First-principles data

A15 Cr3Rh in No. 223 by MS0 → volume 11.9 Å³ per atom
trigonal CsAlBiH in No. 156 by DFT (PBEsol) → elastic constant C33 29.64 GPa, elastic constant C44 14.18 GPa, Poisson's ratio (Hill average) 0.251, longitudinal speed of sound in a polycrystal 2.893 km/s, transverse speed of sound in a polycrystal 1.669 km/s, elastic Debye temperature 178.8 K
HfBiSb in Pma2, 2 + 2 superlattice by r2SCAN meta-GGA → formation energy -0.22 eV per atom
tetragonal MnSnNi6 in No. 123, 2 + 2 superlattice by WC (remark: doubtful: it includes the strain energy of another functional's geometry) → formation energy -0.12 eV per atom
orthorhombic AgCuZrS3 in No. 63 by DFT (PBEsol) → formation energy -0.84 eV per atom
Sc2Se3, sheet, two layers, parallel, Se over Sc by r2SCAN meta-GGA → electron affinity 4.92 eV
monoclinic CoIr2PdSi2Ge2 in No. 6, 1 + 1 superlattice by DFT (PBEsol) → volume 14.2 Å³ per atom
TiSnS4 in Imma, 1 + 1 superlattice by DFT (PBEsol) → volume 21.3 Å³ per atom
AgF2 in Immm by DFT-LDA → volume 13.0 Å³ per atom; vs observed: AgF2 (Pbca): volume = 13.59 Å³/atom (diffraction)
rhombohedral ordered HfAuIn0.5Ga0.5 in No. 160, 1 + 1 superlattice by PET-MAD-S 1.6 (machine-learned potential) → volume 21.1 Å³ per atom
tetragonal Rb2MnBr2Cl2 in No. 139, 1 + 1 superlattice by PBEsol+SOC (remark: not the ground state) → magnetic moment 0.71 μB per atom
tetragonal CoPdNi6Ge4 in No. 99, 1 + 1 superlattice by DFT-LDA (remark: doubtful: it includes the strain energy of another functional's geometry) → formation energy -0.29 eV per atom
tetragonal U2CuNiP4 in No. 115, 1 + 1 superlattice by DFT (PBEsol) → formation energy -0.74 eV per atom
monoclinic ZnRuPt3 in No. 10, 1 + 1 superlattice by MS1 → density of states within about 0.4 eV of the Fermi level 0.996 states/eV per atom
rhombohedral AgCu in No. 166 by DFT (PBEsol) → volume 14.2 Å³ per atom
Ti2Co4CuRh in P4/mmm, 2 + 2 superlattice by DFT (PBEsol) → magnetic moment 0.10 μB per atom
tetragonal MoNi3Cu4 in No. 115 by PET-OMat-S (machine-learned potential) → formation energy 0.14 eV per atom
orthorhombic MnFeCo in No. 65, 1 + 1 superlattice by DFT (PBEsol) → magnetic moment 1.78 μB per atom
trigonal HfRh2AsP in No. 164, 2 + 2 superlattice by DFT (PBEsol) → density of states within about 0.4 eV of the Fermi level 0.506 states/eV per atom
Cr2P in Fm-3m by DFT (PBEsol) → density of states within about 0.4 eV of the Fermi level 1.210 states/eV per atom, spin polarisation near the Fermi level 41.84 %, largest spin moment on one atom 1.621 μB, magnetocrystalline anisotropy (positive for an easy axis) 0.000 meV/atom, magnetocrystalline anisotropy per volume (positive for an easy axis) 0.000 MJ/m³, orbital moment of the most magnetic element -0.008 μB
tetragonal MnIrPt2 in No. 123 by r2SCAN meta-GGA (remark: not the ground state) → formation energy -0.36 eV per atom
hexagonal Ni6SnSb in No. 187, 1 + 1 superlattice by r2SCAN meta-GGA → formation energy -0.13 eV per atom
cubic PtGeTe in No. 198 by DFT (PBEsol) → formation energy -0.50 eV per atom
rhombohedral TaWS4 in No. 160, 1 + 1 superlattice by RPA@r2SCAN → formation energy -1.10 eV per atom